With r2SCAN, we obtain for GdF₃ [Fm3̄m] a volume of 11.0 Å³/atom.
With r2SCAN, we obtain for Ca₇MnZr₈(BO₃)₁₆ [R3̄] a volume of 11.2 Å³/atom.
With LDA, we obtain for Ta2CTe2 [P-3m1] a volume of 18.7 Å³/atom.
With r2SCAN, we obtain for Ni5Pd7 [C2/m] a volume of 13.4 Å³/atom.
With r2SCAN, we obtain for La₂₈IrPd₁₁ [Cm] a volume of 30.7 Å³/atom.
Calculations on orthorhombic CaZrO₃ [Pnma] with r2SCANh yield a volume of 12.8 Å³/atom. In experiments on it, the volume is 12.87 Å³/atom (diffraction).
Calculations on Ti8C3N [P63mc] with r2SCAN yield a volume of 13.0 Å³/atom.
With r2SCAN, we obtain for ThTi₂O₆ [C2/c] a volume of 12.2 Å³/atom. Experimentally, it has a volume of 12.11 Å³/atom (diffraction).
With r2SCAN+rVV10, we obtain for Ba₂WO₅ [Pnma] a volume of 15.1 Å³/atom.
Calculations on KHg(OCN)₃ [Pnma] with r2SCAN+rVV10 yield a volume of 15.6 Å³/atom. When it is measured, the volume is 16.33 Å³/atom (diffraction).
With HSEsol, we obtain for Sr16HgZn7P16 [P1] a volume of 24.8 Å³/atom.
With HSE06, we obtain for Ba₆Y₂Ga₄O₁₅ [P2/c] a volume of 16.2 Å³/atom.